DFT results

PBEsol predicts that ZrCu2Ge2 in I4/mmm has an E_form of -0.36 eV per atom.
OFR2 gives VRuIr6 in P4/mmm an E_form of -0.24 eV per atom.
MS2 gives BaSr2Sb2 in P-3m1 (remark: doubtful: it includes the strain energy of another functional's geometry) an E_form of -1.06 eV per atom.
PET-OMAD-S (machine-learned potential) predicts that In5AlSb6 in Pmm2 has a Voigt–Reuss–Hill shear modulus of 21.23 GPa, a Young's modulus E in the Hill approximation of 54.57 GPa, a ν (Hill average) of 0.285, an empirical Vickers hardness estimate of 3.206 GPa, a speed of sound (longitudinal, polycrystalline) of 3.590 km s⁻¹ and an isotropic aggregate V_S of 1.968 km s⁻¹.
r²SCAN gives ZrTi2PtO in I4/mcm a volume of 14.7 Å^3/atom.
HSE06 gives WTi4 in C2/m a lowest zone-center optical phonon frequency (negative if imaginary) of 108.5 cm⁻¹.
PBEsol predicts that 18R-ZnS (remark: without LO-TO splitting) has a top zone-centre optical mode of 338 cm⁻¹. In the lab, ZnS (F-43m) shows a highest zone-centre phonon of 276.9 cm⁻¹ (inelastic neutron scattering at room temperature).
OFR2 predicts that ScSe in P6_3/mmc has an E_form of -1.72 eV per atom.